NiCu, slab cut parallel to the (101) plane, approximately 8 Å thick, {111} in cubic notation, with ruthenium replacing the outermost copper by DFT (PBE) → calculated bandgap energy 0.00 eV
Cd₄HgSTe₄ (Imm2) by Stillinger-Weber (force field) → arithmetic mean of the Voigt and Reuss shear moduli 20.40 GPa, polycrystalline Young's modulus (Hill) 53.41 GPa, ω_max(Γ) of the simulation cell 329.6 1/cm, mixing energy relative to Hg₅STe₄ and Cd₅STe₄ in the Imm2 structure 4.829 meV per atom, Poisson's ratio νH in the Hill approximation 0.309, longitudinal wave velocity of the polycrystalline aggregate 3.448 km s⁻¹
MgHg3ZnTe5 (Imm2), (100) surface, 6.8 Å film by r2SCAN meta-GGA → IP 5.16 eV
AuCu3-type ScIn₃ (Pm3̄m) by DFT (PBE) (remark: doubtful) → mean magnitude of the group velocity on the Fermi surface 5.895 10⁵ m/s
Li₃Sb (Fm3̄m) by TPSS → calculated smallest direct gap 2.533 eV; vs experimental value: Li3Sb (Fm-3m): smallest direct gap 3.1 eV (film, optical)
Sn2SSe, sheet by r2SCAN meta-GGA → electron affinity χ 3.14 eV
BaCa5 (C2/m), (100) surface, 9.8 Å film by DFT (PBE) → mean nearest-neighbor separation 3.869 Å, distance between the top and bottom atomic planes of the slab 6.944 Å, shortest interatomic contact 3.775 Å
Mg₆SiGe₂ (Immm) by DFT (PBE) → formation energy per atom -0.23 eV atom⁻¹
CdHgZnSe₃ (P3m1) by HSE06 hybrid DFT → calculated bandgap energy 0.79 eV
PtPdGeSi (P2₁/m), (010) surface plane, thickness t = 5.4 Å by r2SCAN meta-GGA (remark: doubtful: it includes the strain energy of another functional's geometry) → surface energy γ 1.36 J/m2
zinc-blende CdS by HSE06@PBE → calculated bandgap energy 1.96 eV; vs experimental value: band gap 2.42 eV (sphalerite, 298 K)
Hf₂SSeTe₂ (Pm) by rev-vdW-DF2 → D(E) averaged from about 0.2 eV below to about 0.2 eV above EF 0.189 states/eV per atom
Zn3Sn (Pmmn), Ga substituting for Zn (next to 3 Sn and 7 Zn), 8.33% Ga by r2SCAN meta-GGA (remark: doubtful: the cells may differ in a second way, such as a distortion that only some of them made, so their differences needn't come from the stated change) → D(E) averaged from about 0.4 eV below to about 0.4 eV above EF 0.316 states/eV per atom
CdO, (110) film, about 9 Å thick, with Mg for the outermost Cd by HSE06@PBE → calculated smallest direct gap 2.137 eV
RuNi, slab cut parallel to the (101) plane, slab thickness ca. 8 Å, Miller indices {111} referred to the underlying cubic lattice by DFT (PBE) → a 2.595 Å, lattice constant b 4.494 Å, mean nearest-neighbor separation 2.496 Å, thickness t measured between outermost atomic centres 6.378 Å
Na₂PtC₂ (P3̄m1), (112̄0) surface plane, thickness t = 9.1 Å by r2SCAN meta-GGA → IP 3.38 eV